DFT (PBEsol) gives antifluorite Rb2Se [Fm-3m] a melting temperature of 911.2 K. Measurements on it find a melting point of 733 °C (antifluorite).
DFT (r2SCAN) predicts that calcium iodide [P42/mnm, No. 136] has a melting temperature of 794.6 K. When CaI2 (hexagonal, P-3m1) is measured, the melting point is 783 °C.
DFT (PBEsol) predicts that rhombohedral antimony has a melting temperature of 742.6 K. As measured, Sb (R-3m) has a melting point of 632 °C (thermal analysis).
DFT (PBEsol) gives rock-salt strontium telluride a melting temperature of 2147 K. As measured, it has a melting point of 1490 °C (rock-salt).
DFT (r2SCAN) gives chalcopyrite silver gallium telluride a melting temperature of 927.0 K. Measurements on it find a melting point of 714 °C.
DFT (r2SCAN) gives antifluorite magnesium stannide [Fm-3m, No. 225] (at 4 GPa) a melting temperature of 1031 K. In the lab, Mg2Sn (Fm-3m) at ambient pressure shows a melting point of 1044 K (handbook value).
DFT (r2SCAN) predicts that B20 PtAl [P213, No. 198] has a melting temperature of 1721 K. As measured, PtAl (P213) has a melting point of 1554 °C.
DFT (r2SCAN) gives zinc-blende magnesium selenide [F-43m, No. 216] a melting temperature of 1579 K. Experiment gives MgSe (rock salt, Fm-3m) a melting point of 1560 K.
DFT (PBEsol) predicts that B2 AuMg [Pm-3m] has a melting temperature of 1352 K and a polycrystalline Poisson's ratio ν (Hill average) of 0.344. Experiment gives AuMg (Pm-3m) a melting point of 1150 °C (thermal analysis).
DFT (r2SCAN) predicts that PbFCl-type BaFCl has a melting temperature of 1155 K. When it is measured, the melting point is 1281 K (PbFCl type).
DFT (r2SCAN) gives rock-salt sodium iodide (at 0.5 GPa) a melting temperature of 1007 K. When NaI (Fm-3m) at ambient pressure is measured, the melting point is 661.8 °C, or 934.9 K.
DFT (r2SCAN) predicts that zinc-blende mercury selenide [F-43m, No. 216] has a melting temperature of 882.3 K. As measured, HgSe (F-43m) has a melting point of 1070 K (sphalerite).
DFT (r2SCAN) predicts that thallium arsenic selenide [R3m, No. 160] (at 3 GPa) has a melting temperature of 770.0 K. Experiment gives Tl3AsSe3 (hexagonal, R3m) at ambient pressure a melting point of 583 K (single crystal).
DFT (r2SCAN) predicts that sodium chloride has a melting temperature of 1060 K. In the lab, it shows a melting point of 801 °C (approximate).
DFT (r2SCAN) gives stannite Cu2CdSnSe4 [I-42m] a melting temperature of 893.2 K. As measured, it has a melting point of 782 °C, or 1055 K (tetragonal, incongruent).
DFT (r2SCAN) gives B1 lithium bromide a melting temperature of 693.0 K. When it is measured, the melting point is 823.1 K (CRC Handbook value).
DFT (r2SCAN) gives indium phosphide a melting temperature of 1341 K. In the lab, it shows a melting point of 1330 K (sphalerite).
DFT (r2SCAN) predicts that B1 calcium sulfide (at 3 GPa) has a melting temperature of 3135 K. Experimentally, CaS (cubic, Fm-3m) at ambient pressure has a melting point of 2525 °C.
DFT (r2SCAN) gives CsCl-type cesium iodide [Pm-3m, No. 221] (at 4.5 GPa) a melting temperature of 2096 K. In experiments on CsI (simple cubic, Pm-3m) at ambient pressure, the melting point is 621 °C.
DFT (r2SCAN) gives rutile magnesium fluoride (at 2.5 GPa) a melting temperature of 1716 K. Experimentally, MgF2 (P42/mnm) at ambient pressure has a melting point of 1266 °C.
DFT (r2SCAN) predicts that cubic perovskite cesium calcium bromide has a melting temperature of 935.4 K. As measured, CsCaBr3 (Pm-3m) has a melting point of 821 °C (congruent, differential thermal analysis).